Computed values

## rhombohedral Sc3S2 in R-3m, #166, under uniaxial strain of +1.2% in the [0001] direction
r2SCAN meta-GGA results
a-axis length: 3.580 Å
c: 26.61 Å
ρ_calc: 3.356 g/cc
mean nearest-neighbour (NN) spacing: 2.594 Å
minimum first-shell distance around S: 2.587 Å
distance from S to its farthest first-shell neighbor: 2.604 Å

## trigonal Ga2Al2AsSb3 in P3m1, #156, (11-20)-plane biaxial strain: -1%
r2SCAN meta-GGA results
a-axis length: 4.236 Å
c: 13.93 Å
ρ_calc: 4.820 g/cc
mean nearest-neighbour (NN) spacing: 2.571 Å
minimum first-shell distance around Al: 2.620 Å
distance from Al to its farthest first-shell neighbor: 2.657 Å

## trigonal MgScZr in P3m1, #156
r2SCAN meta-GGA results
a-axis length: 3.214 Å
c: 7.965 Å
ρ_calc: 3.740 g/cc
mean nearest-neighbour (NN) spacing: 3.159 Å

## trigonal ZrTaSnS6 in P3m1, #156, at p = 2 GPa
r2SCAN+D3(BJ) results
a-axis length: 3.538 Å
c: 17.07 Å
ρ_calc: 5.234 g/cc
mean nearest-neighbour (NN) spacing: 2.519 Å
minimum first-shell distance around Ta: 2.495 Å
distance from Ta to its farthest first-shell neighbor: 2.495 Å

## Ti2Pd2Au2InAl in P-4m2
r2SCAN meta-GGA results
a-axis length: 4.425 Å
c: 6.719 Å
ρ_calc: 10.66 g/cc
mean nearest-neighbour (NN) spacing: 2.724 Å

## rhombohedral ScInAl2N4 in R-3m, #166, (0001)-plane biaxial strain: -2.4%
r2SCAN meta-GGA results
a-axis length: 2.984 Å
c: 30.33 Å
ρ_calc: 5.746 g/cc
mean nearest-neighbour (NN) spacing: 2.096 Å
minimum first-shell distance around In: 2.263 Å
distance from In to its farthest first-shell neighbor: 2.263 Å

## rhombohedral SrMgC2O6 in R-3, #148, (0001)-plane biaxial strain: +2%
r2SCAN meta-GGA results
a-axis length: 5.011 Å
c: 16.08 Å
ρ_calc: 3.305 g/cc
mean nearest-neighbour (NN) spacing: 1.498 Å
minimum first-shell distance around Sr: 2.587 Å
distance from Sr to its farthest first-shell neighbor: 2.587 Å

## PbCd2STe2 in P3m1
DFT (PBEsol) results
a-axis length: 4.753 Å
c: 9.970 Å
ρ_calc: 6.123 g/cc
mean nearest-neighbour (NN) spacing: 2.730 Å

## rhombohedral Ir2CoAl4 in R-3m, #166
r2SCAN meta-GGA results
a-axis length: 4.161 Å
c: 19.98 Å
ρ_calc: 9.168 g/cc
mean nearest-neighbour (NN) spacing: 2.503 Å

## orthorhombic CsNa2H3 in Immm, #71
r2SCAN meta-GGA results
a-axis length: 4.202 Å
b: 4.734 Å
c: 11.81 Å
ρ_calc: 2.572 g/cc
mean nearest-neighbour (NN) spacing: 2.428 Å

## NiTe in R-3m, +1% uniaxial strain along [1-100]
r2SCAN+D3(BJ) results
a-axis length: 3.840 Å
c: 19.80 Å
ρ_calc: 7.390 g/cc
mean nearest-neighbour (NN) spacing: 2.471 Å
minimum first-shell distance around Te: 2.471 Å
distance from Te to its farthest first-shell neighbor: 2.510 Å
measured: unstrained NiTe (NiAs type, P63/mmc): density = 8.08 g/cm³ (powder, pycnometry)

## Hf2NbRh6Zn3 in Immm
r2SCAN meta-GGA results
a-axis length: 4.393 Å
b: 6.195 Å
c: 13.17 Å
ρ_calc: 11.71 g/cc
mean nearest-neighbour (NN) spacing: 2.667 Å
minimum first-shell distance around Rh: 2.650 Å

## NiAuIn2 in P-3m1
r2SCAN meta-GGA results
a-axis length: 4.172 Å
c: 5.215 Å
ρ_calc: 10.25 g/cc
mean nearest-neighbour (NN) spacing: 2.627 Å
mean bond length at the Au site for 8-fold coordination: 2.783 Å

## Ba2ZrFeO6 in Fm-3m
r2SCAN meta-GGA results
a-axis length: 8.130 Å
ρ_calc: 6.398 g/cc
mean nearest-neighbour (NN) spacing: 2.162 Å

## ScGaAl2N4 in Cmmm
HSE06 hybrid DFT results
a-axis length: 5.938 Å
b: 8.396 Å
c: 2.993 Å
ρ_calc: 5.000 g/cc
mean nearest-neighbour (NN) spacing: 2.082 Å
minimum first-shell distance around Al: 2.099 Å

## SiGe in Pmma, at 2 GPa
r2SCAN meta-GGA results
a-axis length: 3.893 Å
b: 3.898 Å
c: 5.499 Å
ρ_calc: 4.009 g/cc
mean nearest-neighbour (NN) spacing: 2.367 Å
minimum first-shell distance around Ge: 2.383 Å

## CaMg5P4 in P-3m1, +2.4% biaxial strain in the (0001) plane
r2SCAN meta-GGA results
a-axis length: 4.288 Å
c: 13.31 Å
ρ_calc: 2.237 g/cc
mean nearest-neighbour (NN) spacing: 2.662 Å
minimum first-shell distance around Ca: 3.032 Å
distance from Ca to its farthest first-shell neighbor: 3.032 Å

## In2AlAsSb2 in P3m1, +1% biaxial strain in the (0001) plane
r2SCAN meta-GGA results
a-axis length: 4.482 Å
c: 21.66 Å
ρ_calc: 5.069 g/cc
mean nearest-neighbour (NN) spacing: 2.677 Å
minimum first-shell distance around In: 2.652 Å
distance from In to its farthest first-shell neighbor: 2.839 Å

## orthorhombic In4N2PAs in Pmm2, #25
r2SCAN meta-GGA results
a-axis length: 3.890 Å
b: 7.799 Å
c: 5.473 Å
ρ_calc: 5.932 g/cc
mean nearest-neighbour (NN) spacing: 2.317 Å

## 1T-HfS2 in P-3m1, #164
r2SCAN+D3(BJ) results
a-axis length: 3.629 Å
c: 5.878 Å
ρ_calc: 6.008 g/cc
mean nearest-neighbour (NN) spacing: 2.540 Å
minimum first-shell distance around S: 2.540 Å
distance from S to its farthest first-shell neighbor: 2.540 Å
measured: a = 3.63, c = 5.86 Å (1T layered), density = 6.03 g/cm³

## Bi2Ti4O11 in C2/m
HSE06 hybrid DFT results
a-axis length: 14.71 Å
b: 3.760 Å
c: 10.16 Å
ρ_calc: 6.326 g/cc
mean nearest-neighbour (NN) spacing: 1.933 Å
angle between the a and c axes of the conventional cell: 132.8 deg
measured: Bi2Ti4O11 (C2/c): density = 6.1 g/cm³ (single crystal, pycnometric)

## monoclinic Cu2CdSnSSe3 in Cm, #8
r2SCAN meta-GGA results
a-axis length: 8.174 Å
b: 8.183 Å
c: 6.964 Å
ρ_calc: 5.501 g/cc
mean nearest-neighbour (NN) spacing: 2.396 Å
angle between the a and c axes of the conventional cell: 125.6 deg

## orthorhombic Ag2GeSeTe2 in Cmc21, #36
r2SCAN meta-GGA results
a-axis length: 13.26 Å
b: 7.535 Å
c: 7.063 Å
ρ_calc: 5.860 g/cc
mean nearest-neighbour (NN) spacing: 2.560 Å
mean bond length at the Ag site for 4-fold coordination: 2.758 Å

## rhombohedral Cd4S2SeTe in R3m, #160, under uniaxial strain of +1.5% in the [1-100] direction
r2SCAN meta-GGA results
a-axis length: 4.359 Å
c: 42.26 Å
ρ_calc: 5.219 g/cc
mean nearest-neighbour (NN) spacing: 2.607 Å
minimum first-shell distance around Cd: 2.535 Å
distance from Cd to its farthest first-shell neighbor: 2.826 Å